Simulation summary

We ran PBE on monoclinic AlGaLi<sub>2</sub>O<sub>4</sub> in C2/m, no. 12 (under biaxial strain of +3% in the (010) plane) and found that its hole mass (harmonic mean over directions) is 1.152 m_e.

When tetragonal strontium aluminum niobate in P4/mmm, no. 123 is calculated with LDA, the hole mass (harmonic mean over directions) is 1.284 m_e.

We ran PBE+D3(BJ) on rhombohedral CuLiCl<sub>2</sub> in R-3m, no. 166 and found that its hole mass (harmonic mean over directions) is 1.869 m_e.

When Ge3N4 in I-43d is calculated with PBEsol (remark: doubtful), the hole mass (harmonic mean over directions) is 1.448 m_e.

When Cd2ZnS3 in P3m1 is calculated with r2SCAN, the hole mass (harmonic mean over directions) is 0.381 m_e.

We ran LDA on orthorhombic Tl<sub>2</sub>NCl in Pmn2<sub>1</sub>, no. 31 (remark: doubtful) and found that its hole mass (harmonic mean over directions) is 0.793 m_e.

We ran PBE on monoclinic Hg<sub>3</sub>PbSe<sub>2</sub>Te<sub>2</sub> in Pm, no. 6 (remark: doubtful: the gap is so narrow that the bands may be inverted) and found that its hole mass (harmonic mean over directions) is 0.235 m_e.

We ran r2SCAN on tetragonal BaCaZr2O6 in P4/mmm, #123 (remark: doubtful) and found that its hole mass (harmonic mean over directions) is 1.303 m_e.

When rhombohedral AlGa<sub>2</sub>InS<sub>6</sub> in R3, no. 146 is calculated with PBEsol, the hole mass (harmonic mean over directions) is 0.609 m_e.

When monoclinic Ag<sub>3</sub>LiCl<sub>4</sub> in C2/m, no. 12 ((001) plane strained biaxially by +3%, remaining dimensions unchanged) is calculated with PBEsol (remark: doubtful), the hole mass (harmonic mean over directions) is 1.070 m_e.

We ran PBE on monoclinic HfSn<sub>2</sub>GeN<sub>4</sub> in Cm, no. 8 and found that its hole mass (harmonic mean over directions) is 0.591 m_e.

We ran PBE on epsilon-silver vanadium oxide (-1.5% uniaxial deformation along [001]) (remark: doubtful) and found that its hole mass (harmonic mean over directions) is 1.990 m_e.

When tetragonal WTiO<sub>5</sub> in I4mm, no. 107 is calculated with PBEsol (remark: doubtful), the hole mass (harmonic mean over directions) is 1.418 m_e.

We ran r2SCAN+D3(BJ)-ATM+SOC on trigonal Sn<sub>3</sub>S<sub>5</sub>Se in P3m1, no. 156 and found that its hole mass (harmonic mean over directions) is 0.525 m_e.

We ran LDA on trigonal AlIn<sub>2</sub>P<sub>2</sub>As in P3m1, no. 156 and found that its hole mass (harmonic mean over directions) is 0.136 m_e.

When monoclinic GaInO<sub>3</sub> in Cm, no. 8 (under biaxial strain of +2.4% in the (001) plane) is calculated with PBE (remark: doubtful), the hole mass (harmonic mean over directions) is 0.749 m_e.

We ran PBEsol on M'-lutetium tantalate ((001) plane strained biaxially by +3%, remaining dimensions unchanged) and found that its hole mass (harmonic mean over directions) is 3.019 m_e, its energy relative to the unstrained cell is 17.38 meV/atom and its mean in-plane stress, positive in tension is 7.552 GPa.

When orthorhombic TiZr<sub>3</sub>Se<sub>8</sub> in Pmm2, no. 25 is calculated with PBE (remark: doubtful: the gap is so narrow that the bands may be inverted), the hole mass (harmonic mean over directions) is 0.229 m_e.

When manganese titanate-II is calculated with BLYP, the hole mass (harmonic mean over directions) is 4.870 m_e and the largest spin moment on one atom is 4.262 μB. As measured, MnTiO3 (R3c) has an ordered moment of 3.9 μB (for Mn, 2 K, neutron diffraction).

When Al3AsSb2 in P3m1 is calculated with PBE, the hole mass (harmonic mean over directions) is 0.167 m_e, the shear modulus (Hill average) is 31.23 GPa, the Young's modulus (Hill average) is 78.44 GPa, the elastic constant C11 is 99.37 GPa and the elastic constant C12 is 32.00 GPa.

We ran PBE on orthorhombic PZO in Amm2, no. 38 (under biaxial strain of -1% in the (001) plane) and found that its hole mass (harmonic mean over directions) is 0.607 m_e, its energy relative to the unstrained cell is 2.545 meV/atom and its mean in-plane stress, positive in tension is -2.553 GPa.

We ran PBE on orthorhombic AlGaBP<sub>3</sub> in C222<sub>1</sub>, no. 20 (+4.5% shear deformation between [010] and [001]) and found that its hole mass (harmonic mean over directions) is 0.352 m_e, its energy relative to the unstrained cell is 8.985 meV/atom and its shear stress is 3.695 GPa.

When LaLuGa2O6 in I-42m is calculated with r2SCAN (remark: doubtful), the hole mass (harmonic mean over directions) is 1.045 m_e.

When monoclinic W<sub>2</sub>CdMgO<sub>8</sub> in P2, no. 3 (+2.4% uniaxial deformation along [001]) is calculated with r2SCAN (remark: doubtful), the hole mass (harmonic mean over directions) is 1.883 m_e.

We ran PBE on trigonal Al<sub>2</sub>YScO<sub>6</sub> in P-3m1, no. 164 (external pressure of 5 GPa) and found that its hole mass (harmonic mean over directions) is 1.182 m_e.

When monoclinic Sn<sub>2</sub>ZrHfS<sub>8</sub> in Pm, no. 6 (under biaxial strain of +2% in the (001) plane) is calculated with PBE+D3(BJ), the hole mass (harmonic mean over directions) is 0.639 m_e, the energy relative to the unstrained cell is 4.798 meV/atom and the mean in-plane stress, positive in tension is 1.656 GPa.

We ran AM05 on alpha-gallium(III) oxide (under uniaxial strain of +2% in the [0001] direction, other dimensions fixed) and found that its hole mass (harmonic mean over directions) is 1.315 m_e.

When a sheet of PbHgSe2 (-1.5% biaxial strain in its plane) is calculated with WC, the hole mass (harmonic mean over directions) is 0.107 m_e.

We ran r2SCAN on monoclinic SnSi<sub>7</sub>C<sub>8</sub> in Pm, no. 6 and found that its hole mass (harmonic mean over directions) is 0.647 m_e.

We ran PBE+D3 on a nanosheet of PbCdO<sub>2</sub> (biaxial in-plane strain ε = +1%) and found that its hole mass (harmonic mean over directions) is 0.599 m_e, its energy relative to the unstrained cell is 1.566 meV/atom and its mean in-plane stress, positive in tension is 0.554 N/m.

We ran PBEsol on alpha-chromium(III) oxide (under biaxial strain of +1% in the (11-20) plane) (remark: doubtful) and found that its hole mass (harmonic mean over directions) is 4.767 m_e.

When trigonal ZrSiC<sub>2</sub> in P3m1, no. 156 (P3m1-type order, 38% pairs of dissimilar atoms) is calculated with PBE, the hole mass (harmonic mean over directions) is 0.484 m_e.